First-principles data

Q: What does PBEsol give for Co2PdNi in R-3m (-1% biaxial strain in the (0001) plane)?
A: The lattice constant a is 2.529 Å, the lattice constant c is 49.68 Å, the density is 10.25 g/cm³, the mean distance to the nearest neighbour is 2.458 Å, the shortest distance from Pd to its first shell of neighbours is 2.529 Å and the longest distance from Pd to its first shell of neighbours is 2.829 Å.

Q: What does GW (G₀W₀@PBE) give for MgAl2ZrO6 in P4/mmm?
A: The theoretical band gap is 3.34 eV.

Q: What does PBEsol give for Sn3GeO8 in C2/m (+1.5% biaxial strain in the (010) plane)?
A: The volume is 11.7 Å³/atom.

Q: What does PBE give for YAgAs2 in P4/nmm?
A: The density is 6.958 g/cm³, the mean distance to the nearest neighbour is 2.842 Å, the lattice constant a is 3.995 Å, the lattice constant c is 10.37 Å and the mean distance from the Ag site to its 8 nearest neighbours is 2.808 Å.

Task: estimate the PBEsol result for cubic lead titanate in Pm-3m.
Answer: lowest optical phonon at the zone centre (negative if imaginary) -149.7 cm⁻¹, mean electronic relative permittivity 8.644, long-wavelength refractive index (mean over directions) 2.940 and birefringence (extraordinary less ordinary index) 0.000
Experiment gives PbTiO3 (P4mm) an electronic permittivity of 6.25 and a refractive index of 2.6977 (at 589 nm).

Q: What does PBEsol give for RhPd in P4/mmm (-2.4% uniaxial strain along [110])?
A: The theoretical band gap is 0.00 eV.

Task: estimate the revPBE result for In2Ga4P5As in Cm (-3.6% uniaxial strain along [100]) (remark: doubtful).
Answer: mean electron effective mass 0.30 m_e

Q: What does r2SCAN give for 2H-copper indium oxide in P63/mmc?
A: The theoretical band gap is 0.67 eV.

Task: estimate the r2SCAN result for SrCr4O8 in R-3m.
Answer: net magnetic moment 0.77 μB/atom

Task: estimate the PBE result for ZrTa in Cmmm (remark: without LO-TO splitting).
Answer: highest zone-center phonon frequency 124 cm-1

Q: What does PBE0@PBE give for Ge3Si5 in Cm (+1.5% uniaxial strain along [100], other dimensions held)?
A: The theoretical band gap is 1.55 eV.

Task: estimate the PBEsol result for epsilon-Ag3Sn.
Answer: lattice constant a 4.786 Å, lattice constant b 5.922 Å, lattice constant c 5.124 Å, density 10.12 g/cm³ and mean distance to the nearest neighbour 2.917 Å
In the lab, it shows a = 4.78, b = 5.968, c = 5.184 Å (diffraction, on the paper's own axes) and a density of 9.83 g/cm³ (aged filings).